Q: What does SCAN give for Sc6IrTeSe (P-62c, no. 190)?
A: The DOS within ~0.4 eV of EF is 0.969 states/eV per atom.

Task: estimate the HSE result for Cd5ZnTe6 (P31m, no. 157).
Answer: V/N 34.2 Å3/atom

Task: estimate the AM05 result for Rb substituting for Sr in SrCuO2 (Cmcm) (25% Rb).
Answer: DOS within ~0.4 eV of EF 0.215 states/eV per atom

Q: What does r²SCAN give for MnCr2B4 (Immm, no. 71)?
A: The magnetic moment is 0.45 μ_B/atom.

Q: What does r²SCAN give for Pt2SeS (P42, no. 77)?
A: The E_mix (ref. PtS and PtSe, both P42/m) is 31.49 meV/atom.

Q: What does GGA-PBEsol give for Ta_Th in Th2Fe17H3 (R-3m, no. 166) (substituted fraction x = 1/4) (remark: doubtful)?
A: The lattice parameter along the a axis is 8.280 Å, the c-axis lattice parameter is 11.91 Å, the mean distance between the dopant and its 3 nearest neighbours is 2.252 Å and the relative change in volume per atom is -4.936 %.

Q: What does optB86b-vdW give for Mn3WO6 (R3)?
A: The largest atomic spin magnetic moment is 4.307 Bohr magnetons.
When Mn3WO6 (R3) is measured, the ordered moment is 4.2 μB (Ni3TeO6-type, for Mn, 5 K, neutron powder diffraction).

Task: estimate the WC result for a (010)-oriented surface of Hf2ZrIrAu2Al3 (Amm2, no. 38) (d_slab = 17.5 Å) (remark: doubtful: it includes the strain energy of another functional's geometry).
Answer: E_surf 2.08 J m⁻²